Simulation summary

Crystal; Space group; Case; Method; Average volume per atom [Å3/atom]; observed
Nb2Ti2C3; R3m, rhombohedral; -; r²SCAN; 12.0; -
ZrPt2S3Se3; P3m1, trigonal; -; r²SCAN+D3(BJ); 21.0; -
RbIn4I5; I4/m, tetragonal; +0.75% isotropic strain within the (001) plane; PET-OMAD-S (machine-learned potential); 41.4; -
Ta2MoW3; Cmmm, orthorhombic; -; SOGGA11; 16.7; -
Ti5Mo; P-3m1, trigonal; -; r²SCAN+SOC; 16.6; -
YScSb2; R-3m, rhombohedral; -; r²SCAN; 27.7; -
CuHg2GaTe3S; P1, triclinic; -; GGA-PBEsol; 27.9; -
MgZnSeS; P1, triclinic; -1.2% isotropic strain within the (001) plane; LDA; 21.3; -
Au2AgZn; P4/mmm, tetragonal; -; GGA-PBEsol; 16.0; -
Ca3GeN3; R-3, rhombohedral; -; GGA-PBEsol; 15.9; -
MgTe; R-3m; -1% uniaxial strain along [11-20]; vdW-DF; 35.8; unstrained MgTe (P63mc): volume = 32.42 Å³/atom (diffraction)
NaBeAs; P4/nmm, tetragonal; -; GGA-PBEsol; 17.1; NaBeAs (P63/mmc): volume = 18.85 Å³/atom (diffraction)